{"formula": "HfSeTe", "case": "freestanding sheet", "xc": "r2SCAN", "vacuum work function [eV]": 4.8}
{"formula": "In2GaAlAs2P2", "sg": "Pmm2, No. 25", "case": "1/1 superlattice", "xc": "PBE+D3", "hole effective mass (harmonic mean over directions) [mₑ]": 0.149}
{"formula": "GeSb2Se4", "case": "freestanding sheet", "xc": "rev-vdW-DF2", "formation energy [eV atom⁻¹]": -0.2}
{"formula": "AgLi2Bi", "sg": "Fm-3m, No. 225", "xc": "PBEsol", "remark": "doubtful: the cell's symmetry or starting geometry may have kept it from a lower structure", "mean atomic volume [Å3/atom]": 18, "lab value": "AgLi2Bi (F-43m): volume 19.10 Å³/atom (diffraction)"}
{"formula": "PrTaTe", "sg": "P4/nmm, No. 129", "xc": "PBEsol", "mean atomic volume [Å3/atom]": 23}
{"formula": "NaAgCl2", "sg": "P4/nmm, No. 129", "case": "4/4 superlattice", "xc": "PBE", "CBM effective mass [mₑ]": 0.46}
{"formula": "half-Heusler TiNiGe", "sg": "F-43m, No. 216", "xc": "RPBE", "CBM effective mass [mₑ]": 0.91}
{"formula": "MoWRu4Co2", "sg": "P-6m2", "case": "2 + 2 superlattice", "xc": "PBE", "mean atomic volume [Å3/atom]": 14}
{"formula": "CuAu-ordered Ga2SbAs", "sg": "P-4m2, No. 115", "case": "1/1 superlattice", "xc": "PBEsol", "mean atomic volume [Å3/atom]": 26}
{"formula": "cubic strontium zirconate", "sg": "Pm-3m, No. 221", "xc": "r2SCAN", "CBM effective mass [mₑ]": 0.51}
{"formula": "MoSeTe", "case": "freestanding sheet, bilayer, parallel stacking, Te over Mo", "xc": "vdW-DF", "remark": "doubtful", "EA [eV]": 5.4}
{"formula": "Fe2SiP", "sg": "Pmc2_1, No. 26", "xc": "PBE", "average DOS within approximately ±0.4 eV of the Fermi level [states/eV per atom]": 0.717}
{"formula": "InGaSbBi", "sg": "R3m, No. 160", "case": "4/4 superlattice", "xc": "PBE+D3", "average DOS within approximately ±0.4 eV of the Fermi level [states/eV per atom]": 0.109}
{"formula": "TiWAl2Co2", "sg": "Imm2, No. 44", "case": "1/1 superlattice", "xc": "PBEsol", "average DOS within approximately ±0.4 eV of the Fermi level [states/eV per atom]": 1.160}
{"formula": "Ni", "sg": "Fm-3m", "xc": "revPBE", "average DOS within approximately ±0.4 eV of the Fermi level [states/eV per atom]": 1.485, "near-E_F spin polarization [%]": -68.75, "largest atomic spin magnetic moment [μ_B]": 0.630, "lab value": "ordered moment 0.6 μB (fcc, for Ni, 0 K, neutron diffraction)"}
{"formula": "BaAgBi", "sg": "P6_3/mmc, No. 194", "xc": "optB88-vdW", "mean atomic volume [Å3/atom]": 33, "lab value": "volume 32.39 Å³/atom (diffraction)"}
{"formula": "Y2CF", "sg": "R-3m, No. 166", "xc": "WC", "average DOS within approximately ±0.4 eV of the Fermi level [states/eV per atom]": 0.373}
{"formula": "CoBr2", "case": "sheet, two layers, parallel, Br over a deeper Br", "xc": "rev-vdW-DF2", "lattice parameter along the a axis [Å]": 3.682, "average nearest-neighbor distance [Å]": 2.567, "thickness between the outermost atoms [Å]": 8.965, "interlayer separation d (center to center) [Å]": 6.086}
{"formula": "Ta4Nb2C3N3", "sg": "P-62m, No. 189", "case": "1/1 superlattice", "xc": "r2SCAN+rVV10", "average DOS within approximately ±0.4 eV of the Fermi level [states/eV per atom]": 0.477}
{"formula": "wurtzite GaP", "sg": "P63mc", "xc": "PBE", "crystallographic density D_x [g/cc]": 4.012, "average nearest-neighbor distance [Å]": 2.381, "lattice parameter along the a axis [Å]": 3.880, "c [Å]": 6.393, "average distance from Ga to its 4 nearest neighbors [Å]": 2.383, "lab value": "GaP (F-43m): density 4.129 g/cm³ (300 K); GaP (P63mc): a = 3.839, c = 6.34 Å (nanostructure, powder X-ray diffraction)"}
{"formula": "Sn2GeSiO8", "sg": "I-4, No. 82", "xc": "AM05", "remark": "doubtful", "hole effective mass (harmonic mean over directions) [mₑ]": 7.345}
{"formula": "SrGe2 (strontium digermanide)", "sg": "P6/mmm, No. 191", "xc": "PBE+D3(BJ)", "calculated band gap E_g [eV]": 0.0}
{"formula": "MoWGe2Si2", "sg": "Amm2", "case": "1 + 1 superlattice", "xc": "r2SCAN", "remark": "doubtful: it includes the strain energy of another functional's geometry", "formation energy [eV atom⁻¹]": -0.2}
{"formula": "Sc2GaN3", "sg": "Immm", "xc": "PET-MAD-S 1.6+D3(BJ) (machine-learned potential)", "formation energy [eV atom⁻¹]": -1.6}